Calculated properties

Crystal; Space group; Case; Theory; Theoretical band gap [eV]; measured
cubic lead titanate; -; -; HSEsol; 2.70; -
YI3; -; sheet; HSE06; 4.17; -
tetragonal rutile tin dioxide; -; under +0.75% shear between [100] and [001]; PBE+SOC; 0.69; unstrained SnO2 (P42/mnm): band gap = 3.6 eV (bulk)
Pd8In3Sn; P-6m2, no. 187; under 12 GPa; r2SCAN; 0.00; -
gamma-silicon nitride; -; +2.4% (001) biaxial strain, out-of-plane dimension fixed; GFN1-xTB (tight binding); 4.16; unstrained Si3N4 (c (cubic), Fd-3m): band gap = 4.8 eV
ordered Mg0.5Zn0.5O; P4mm, no. 99; +1.5% uniaxial deformation along [001]; HSE06@PBE; 3.67; Mg0.5Zn0.5O (alloy): band gap = 4.5 eV (film)
ordered Sn0.5Si0.5S2; P3m1, no. 156; -; PBE; 0.90; -
Cu2GaAlO4; P-3m1; +2% biaxial strain in the (0001) plane; HSEsol; 2.75; unstrained CuAl0.5Ga0.5O2 (alloy, R-3m): band gap = 2.84 eV (optical absorption)
ordered Zr0.5Ti0.5MoSi2; Pmm2, no. 25; -2% uniaxial deformation along [001]; r2SCAN; 0.00; -
ordered Sn0.5Ge0.5O; Cm, no. 8; -; rev-vdW-DF2; 1.52; -
RbBiRu2O6; P4/mmm, no. 123; in the unit cell of KBiRu2O6; vdW-DF2; 0.00; -
SnS2; -; sheet, +2% uniaxial strain along a shortest lattice vector; PBEsol0; 2.94; -
Mg2TiSiO6; R3, no. 146; under 9 GPa; GW (G0W0 from PBE); 5.91; -
Ti2SiCN2; P3m1, no. 156; -; optB88-vdW; 0.00; -
Be5Fe2Al4; C2/m; -1.2% biaxial strain in the (001) plane; WC; 0.00; -
ordered W0.5Mo0.5Se1.5Te0.5; P3m1, no. 156; -2.25% uniaxial deformation along [11-20]; PBE0; 1.93; -